First-principles data

* AuCu2VSe4 (P-42m): BLYP lowest optical phonon at the zone centre (negative if imaginary) 37.03 cm⁻¹
* GaNaO$_4$Zn$_2$ (#121), +1% biaxial strain in the (110) plane: r2SCAN (remark: without LO-TO splitting) top optical phonon 648 cm-1
* CoFe$_2$Ge (#123), -1% biaxial strain in the (100) plane: BEEF-vdW net moment 1.34 μB/atom; vs observed: unstrained CoFe2Ge (F-43m): saturation moment per atom 1.35 μB (polycrystal, 5 K, SQUID magnetometry at 5 T)
* Y3Ru2Au (P4/mmm): PBEsol energy of formation -0.50 eV/atom
* ordered Cd$_{0.75}$Zn$_{0.25}$O (#6): SOGGA11 calculated smallest direct gap 0.429 eV; vs observed: Cd0.75Zn0.25O (alloy, Fm-3m): optical gap 2.8 eV
* CaAl2C2 (P-3m1): LAK hole mass (harmonic mean over directions) 0.486 m_e
* Ga4NP2Sb (P3m1): HSE06 energy of formation -0.14 eV/atom
* As$_4$HgIn$_4$Se (#160): r2SCAN (remark: without LO-TO splitting) top optical phonon 224 cm-1